CdSnSSe [P-6m2] by PET-MAD-S 1.6 (machine-learned potential) => formation energy per atom -0.50 eV per atom
Ag2PbSTe2 [Cmc2_1] by PET-OMat-S (machine-learned potential) => formation energy per atom -0.10 eV per atom
L12 TaRh3 [Pm-3m], -1.2% uniaxial strain along [110] by r2SCAN+SOC => volume 14.3 Å3/atom; vs experimental value: unstrained TaRh3 (Pm-3m): volume = 14.38 Å³/atom (diffraction)
Tl2TiBr6 [C2/m], using the Tl2ZrBr6 cell parameters by M05-2X => computed minimum direct band gap 5.519 eV
TiGaN2 [P4/mmm] by r2SCAN => bulk modulus B0 242 GPa
CaMgZn [I4mm] by r2SCAN => (ρλ)_ab 13.84 10⁻¹⁶ Ω m², product of resistivity and electron mean free path along the c direction 11.91 10⁻¹⁶ Ω m²
TiSnSe4 [P-3m1] by HSE06+D3(BJ) => computed band gap Eg 0.43 eV
ordered Ba0.5Sr0.5Ni2 [Immm] by PBEsol => volume 20.0 Å3/atom
Cu8Ag [I4/mmm] by PBEsol => C33 197.8 GPa, C44 82.81 GPa, νH 0.349, polycrystalline longitudinal elastic wave velocity vl 4.945 km/s, shear sound speed (polycrystalline) 2.381 km/s, θD from the mean sound velocity 348.6 K
YSH [P6_3/mmc], ε_biax = +1% in the (11-20) plane by HSE06 => computed band gap Eg 2.91 eV
hexagonal close-packed Lu by PBEsol (remark: without LO-TO splitting) => highest optical phonon frequency at Γ 127 1/cm
Ba3Hf2ZrO9 [Cmmm] by PBEsol => electron effective mass m* 0.48 m0
Mg3CdO4 [P3m1] by PBEsol (remark: doubtful) => relative permittivity εr (electronic contribution, averaged over directions) 3.759, average lattice thermal conductivity at 300 K 23.04 W/(m·K), in-plane (⊥ c) lattice thermal conductivity at 300 K 31.44 W/(m·K), lattice thermal conductivity κL along c at 300 K 6.226 W/(m·K), average κL at 300 K (isotopically pure) 24.62 W/(m·K), long-wavelength index of refraction (isotropic average) 1.939
ZrFe2Si2 [I4/mmm] by SevenNet-l3i5 (machine-learned potential) (remark: without LO-TO splitting) => highest optical phonon frequency at Γ 432 1/cm
MgAl2Se4 [I-42m] by PET-OMAD-S (machine-learned potential) => bulk modulus B0 38 GPa
SnAuAgIn [I-4m2] by PBEsol => density of states within about 0.2 eV of the Fermi energy 0.367 states/eV per atom, C11 104.7 GPa, C12 82.44 GPa, C13 68.77 GPa, C33 104.7 GPa, C44 -8.50 GPa
RuRh3Ga4 [P4/mmm] by PET-OMAD-S (machine-learned potential) (remark: without LO-TO splitting) => highest optical phonon frequency at Γ 239 1/cm
La2YTl3S3TeSe2 [P1] by r2SCAN => calculated density 6.104 g/cm^3, average nearest-neighbor distance 2.956 Å, unit-cell parameter a 7.454 Å, unit-cell parameter b 7.455 Å, cell parameter along the c axis 8.090 Å, mean interatomic distance between lanthanum and its 6 nearest neighbouring atoms 2.995 Å
NiCu2 [P-3m1], +2.25% strain along the [11-20] axis, no transverse cell relaxation by PBEsol => lowest zone-centre optic mode frequency (negative when imaginary) 108.2 1/cm
MgNbGa2 [P4/mmm] by PBEsol => bulk resistivity at room temperature 23.5 μΩ-cm
ordered In0.5Sc0.5N [I-42d] by optB86b-vdW => computed minimum direct band gap 2.291 eV
RbY2InS4 [P-6m2] by r2SCAN => lowest zone-centre optic mode frequency (negative when imaginary) 35.74 1/cm
KLaS2 [R-3m] by HSE06 => volume 29.2 Å3/atom; vs experimental value: volume = 28.79 Å³/atom (300 K, diffraction)
In5AlN6 [P3m1] by LDA (remark: doubtful: the gap is so narrow that the bands may be crossed or inverted) => computed minimum direct band gap 0.070 eV